Calculated properties

We ran DFT-PBEsol on Ce1 Ga1 [Cmcm] and found that its volume is 24 Å³ per atom.
When C1 Cu1 P1 S1 [R3m] is calculated with mBEEF, the volume is 20 Å³ per atom.
When Ge3 S4 Se4 Ti1 [P3m1] (at 1 GPa) is calculated with BEEF-vdW, the volume is 22 Å³ per atom.
We ran DFT (r2SCAN) on TiTa2NiSi4 [Pmm2] (at 3 GPa) (remark: doubtful: it relaxed to a cell whose proportions differ from the given one's by over 8%) and found that its volume is 14 Å³ per atom.
We ran hybrid DFT (HSE06) on Ba1 Cr1 O4 [I4_1/a] (at 10 GPa) and found that its volume is 14 Å³ per atom. Experimentally, Ba1 Cr1 O4 (Pnma) at ambient pressure has a volume of 15.38 Å³/atom (diffraction).
When Pt1 Se6 V2 [C2/m] (no spin) is calculated with rev-vdW-DF2, the volume is 20 Å³ per atom.
When Sb [Fm-3m] is calculated with MS2, the volume is 26 Å³ per atom. When it is measured, the volume is 24.49 Å³/atom (diffraction).
We ran optB88-vdW on Bi2 Rb2 S1 Sc2 [I4/mmm] and found that its volume is 33 Å³ per atom.
When cubic KTaO3 (-1% biaxial strain in the (110) plane) is calculated with MACE-MPA-0 (machine-learned potential), the volume is 13 Å³ per atom. Experimentally, unstrained KTaO3 (Pm-3m) has a volume of 12.69 Å³/atom (298 K, diffraction).
We ran rev-vdW-DF2 on Ag2 Cl6 K1 P1 [R3] and found that its volume is 30 Å³ per atom.
When Ruddlesden-Popper Sr2TiO4 [I4/mmm] is calculated with vdW-DF-cx, the volume is 14 Å³ per atom. In the lab, it shows a volume of 13.58 Å³/atom (diffraction).
When CdHgZn4S6 [P3m1] is calculated with DFT-PBEsol, the volume is 21 Å³ per atom.
We ran SevenNet-l3i5+D3(BJ) (machine-learned potential) on S9 Sb8 [R-3m] (-1.6% uniaxial strain along [1-100]) and found that its volume is 24 Å³ per atom.
We ran HISS+SOC on Si2 W3 [P4/mbm] and found that its volume is 14 Å³ per atom.
We ran PET-OMAD-S (machine-learned potential) on CuTi2Sb3 [P-4m2] and found that its volume is 19 Å³ per atom. As measured, it has a volume of 22.18 Å³/atom (diffraction).
When Cs4Mg2Cd2Sb3As [Fmm2] (at 1.5 GPa) is calculated with DFT (r2SCAN), the volume is 33 Å³ per atom.
We ran rev-vdW-DF2 on ordered GaTe0.25Se0.75 [R3m] and found that its volume is 26 Å³ per atom.
When InB3NP3 [Pm] (at 9 GPa) is calculated with GFN1-xTB (tight binding), the volume is 12 Å³ per atom.
We ran r2SCAN+D3(BJ) on Sb3 Sc1 Se4 Te2 [Cm] and found that its volume is 29 Å³ per atom.
We ran DFT-PBEsol on Bi2Ir2O7 [Fd-3m] and found that its volume is 12 Å³ per atom.
We ran DFT (r2SCAN) on C15 ZrCo2 (+1% biaxial strain in the (001) plane) and found that its volume is 13 Å³ per atom. In the lab, unstrained ZrCo2 (Fd-3m) shows a volume of 13.89 Å³/atom (diffraction).
When In7GaP5Sb3 [R3m] (-0.75% biaxial strain in the (0001) plane) is calculated with HSEsol, the volume is 27 Å³ per atom.
We ran r2SCAN+D3(BJ) on Hf2 S4 Se6 Sn3 [P3m1] (+1.5% biaxial strain in the (0001) plane) and found that its volume is 25 Å³ per atom.
We ran PET-OMat-S (machine-learned potential) on tetragonal perovskite SrRuO3 [I4/mcm] (+2.4% biaxial strain in the (100) plane) and found that its volume is 13 Å³ per atom. As measured, unstrained SrRuO3 (Pnma) has a volume of 12.08 Å³/atom (diffraction).
When Ag4 Sb1 Sn1 [P4mm] is calculated with hybrid DFT (HSE06), the volume is 21 Å³ per atom.
When Cd3 Mg2 S6 Zn1 [P2/m] (-3% uniaxial strain along [001]) is calculated with DFT (r2SCAN), the volume is 19 Å³ per atom.
When Ca1 Cl6 Na1 Sb1 [P312] is calculated with DFT-PBEsol, the volume is 28 Å³ per atom.
We ran SevenNet-l3i5 (machine-learned potential) on Fe6Ga2N [P4/mmm] (+1.6% biaxial strain in the (001) plane) and found that its volume is 11 Å³ per atom.
When Co3 Ga2 Ir1 Mn2 [P-4m2] is calculated with PET-OMat-S (machine-learned potential), the volume is 12 Å³ per atom.
When Mo1 Ta6 W5 [Immm] is calculated with r2SCAN+rVV10, the volume is 17 Å³ per atom.
We ran DFT (r2SCAN) on Li1 O2 Ta1 [P6_3/mmc] and found that its volume is 9 Å³ per atom.
We ran DFT-PBEsol on Al1 Li1 Ni1 Sc1 [F-43m] and found that its volume is 14 Å³ per atom.